Computed values

According to r2SCAN+rVV10, La2AsSe (space group P4/mmm) has a density of 6.24 g/cm³, a cohesive energy of 5.66 eV/atom and a states at Fermi level of 0.363 per eV per atom.
Experiment gives ScAl3 (Pm-3m) a density of 3.032 g/cm³ (X-ray density). According to r2SCAN+rVV10, D022-ScAl3 (space group I4/mmm) has a density of 2.99 g/cm³, an energy above competing phases of 106 meV/atom, a cohesive energy of 4.24 eV/atom and a states at Fermi level of 0.47 per eV per atom.
At the r2SCAN level, intermetallic ThMg2Sn2(113) surface (space group No. 123) shows a surface energy of 0.69 J/m2.
According to HSE06, BaCa15S16 (barium calcium sulfide) (space group No. 229) has a computed band gap of 3.38 eV.
At the r2SCAN level, Heusler LiNi2Ge shows a density of 7.38 g/cm³, an energy above competing phases of 6 meV/atom, a cohesive energy of 4.01 eV/atom and a states at Fermi level of 0.59 per eV per atom.
According to r2SCAN+rVV10, intermetallic LaRhIn2(021) surface (space group No. 63) has a work function of 3.60 eV.
According to r2SCAN+rVV10, tetragonal TaNi3 has a density of 12.46 g/cm³, an energy above competing phases of -74 meV/atom, a cohesive energy of 6.11 eV/atom and a states at Fermi level of 0.36 per eV per atom.
Experiment gives Ga2O3 (C2/m) a volume of 10.44 Å³/atom (273 K, diffraction). At the r2SCAN level, β-Ga2O3 (space group No. 12) shows a volume of 10.5 Å³/atom.
According to r2SCAN, intermetallic Y2Ir2Cd(101) surface (space group No. 71) has a surface energy of 1.38 J/m2.
According to r2SCAN+rVV10, SrGaGeH(01-11) surface (space group No. 156) (remark: may be polar) has a surface energy of 1.12 J/m2.
In experiments on GaAs (F-43m), the bulk modulus is 75.5 GPa (zincblende, 300 K). According to r2SCAN, zinc-blende GaAs (space group F-43m) has a bulk modulus of 72 GPa.
According to r2SCAN, against HSE06's band edges, Pd on Al's site in wurtzite AlN (space group P63mc) has a defect's donor level, below the conduction-band bottom of 4.20 eV, a defect's acceptor level, above the valence-band top of 2.79 eV and a defect's deepest level, from the nearer band edge of 2.79 eV.
At the PBEsol level, Heusler ScAu2In shows a density of 12.31 g/cm³ and a states at Fermi level of 0.44 per eV per atom.
In experiments on TaB2 (P6/mmm), the formation enthalpy is -209.2 kJ/mol (hexagonal, 298 K). At the LDA level, AlB2-type TaB2 (space group No. 191) shows a formation energy of -0.72 eV/atom.
At the r2SCAN level, the (111) surface of LiRhIn2 (space group Fm-3m) (another cut) shows a surface energy of 0.93 J/m2.
In experiments on ZnS (F-43m), the bulk modulus is 76.5 GPa (cubic, single crystal, 293 K, from single-crystal elastic constants). According to r2SCAN, cubic ZnS has a bulk modulus of 79 GPa.